CdZn2SSe2 in Cm
functional: DD-r2SCANH
theoretical E_gap: 2.5 eV

Rb2BaSn2Se4 in C2/m, (100) surface, 8.1 Å film
functional: TASK
theoretical E_gap: 2.5 eV

SrAg2Te2 in P-3m1, (11-20) surface, 11.6 Å film
functional: HISS
theoretical E_gap: 2.2 eV

PbCdSnTe3(010) surface in Imm2, 6.3 Å film
functional: DFT-r2SCAN
theoretical E_gap: 0.5 eV

KMnSbI6(11-20) surface in P312, 7.6 Å film
functional: DFT-r2SCAN
theoretical E_gap: 2.4 eV

ScZrPtPd, (110) film, about 9 Å thick, with Ag for the outermost Pd
functional: DFT-HSE06
theoretical E_gap: 0.0 eV

Sn2PtS6 in C2/m
functional: HSE12s
theoretical E_gap: 2.1 eV

CaTi2N3(100) surface in Immm, 9.9 Å film
functional: DFT (LDA)
theoretical E_gap: 0.0 eV

Ti3WRu4 in R-3m
functional: HSE12s
theoretical E_gap: 0.0 eV

Ca3Ag2 in P4/mbm, (100) surface, 8.0 Å film
functional: DFT-HSE06
theoretical E_gap: 0.0 eV

In2S3 in R-3c, (10-10) surface, 5.7 Å film
functional: r2SCAN+D4
theoretical E_gap: 2.3 eV
lab value: bulk In2S3 (β, I41/amd): band gap 2.0 eV

Sr2CuGaO3S(100) surface in P4/nmm, 5.8 Å film
functional: HSE12
theoretical E_gap: 1.1 eV
lab value: bulk Sr2CuGaO3S (P4/nmm): band gap 2.43 eV (powder, diffuse reflectance)